Calculated properties

Q: What does DFT-r2SCAN give for ordered Ga₀.₅Al₀.₅Ge₀.₅Si₀.₅As (space group P3m1)?
A: The E_form is -0.31 eV per atom.

Q: What does DFT-r2SCAN give for LiPdTe₂ (space group R3̄m)?
A: The E_form is -0.51 eV per atom.

Q: What does r²SCAN+rVV10 give for KMo₃Te₃ (space group P6₃/m)?
A: The E_form is -0.57 eV per atom.

Task: estimate the DFT-r2SCAN result for Sr₂YN₂ (space group Pmmn).
Answer: E_form -1.09 eV per atom

Task: estimate the HSE06+D3 result for BaSe₂ (space group Cmce).
Answer: E_form -1.55 eV per atom

Task: estimate the DFT-r2SCAN result for Ir₃AlSi₃ (space group P4₁2₁2).
Answer: E_form -0.70 eV per atom

When V2O5 (Pmmn) is measured, the formation enthalpy is -1558 kJ/mol (orthorhombic, 298 K).
Q: What does r²SCAN+rVV10 give for alpha-V₂O₅?
A: The E_form is -2.49 eV per atom.

Q: What does DFT-r2SCAN give for ZnTi₂N₃ (space group R3m)?
A: The E_form is -1.30 eV per atom.

Task: estimate the r²SCAN+rVV10 result for AgScTe2 (space group P3m1).
Answer: E_form -0.88 eV per atom

Q: What does DFT-r2SCAN give for YHF₂ (space group Pnma)?
A: The E_form is -3.15 eV per atom.

Q: What does DFT-r2SCAN give for NiV2N3 (space group P63/mcm)?
A: The E_form is -0.73 eV per atom.

Task: estimate the DFT-r2SCAN result for MoGe₂ (space group P6₂22).
Answer: E_form -0.05 eV per atom

Q: What does HSE06+D3 give for YBiO₃ (space group Pnma)?
A: The E_form is -2.42 eV per atom.

Q: What does DFT-r2SCAN give for Cu₂HgTiSe₄ (space group I4̄2m)?
A: The E_form is -0.58 eV per atom.

Q: What does DFT-r2SCAN give for Pr₂FeAlN₄ (space group P2₁/m)?
A: The E_form is -1.16 eV per atom.

Measurements on Gd2O3 (Ia-3) find a formation enthalpy of -1826.9 kJ/mol (298.15 K).
Q: What does DFT-HSE06 give for hexagonal Gd₂O₃?
A: The E_form is -3.51 eV per atom.

Q: What does r²SCAN+rVV10 give for Lu₃GaSe₂ (space group Immm)?
A: The E_form is -1.51 eV per atom.

Task: estimate the r²SCAN+rVV10 result for Hg₂In₄O₂SeS₄Cl₂ (space group Pm).
Answer: E_form -0.97 eV per atom

Task: estimate the DFT-r2SCAN result for Y₃Zn₂Al₂Si₄ (space group P6₃/mmc).
Answer: E_form -0.60 eV per atom

Measurements on PON (alloy, I-42d) find a formation enthalpy of -371.7 kJ/mol, or -1.284 eV/atom (298 K, high-temperature solution calorimetry in sodium molybdate melt).
Q: What does DFT-r2SCAN give for PON (space group I2₁2₁2₁)?
A: The E_form is -1.28 eV per atom.

Q: What does r²SCAN+rVV10 give for NbW₅B₃ (space group Ima2)?
A: The E_form is -0.33 eV per atom.

Task: estimate the DFT-r2SCAN result for In3S4 (space group C2/m).
Answer: E_form -0.70 eV per atom

Q: What does r²SCAN+rVV10 give for Ti₂AlB₆ (space group P6/mmm)?
A: The E_form is -0.74 eV per atom.

Q: What does DFT-PBEsol give for Ba₂Pd (space group P4/mmm)?
A: The E_form is -0.33 eV per atom.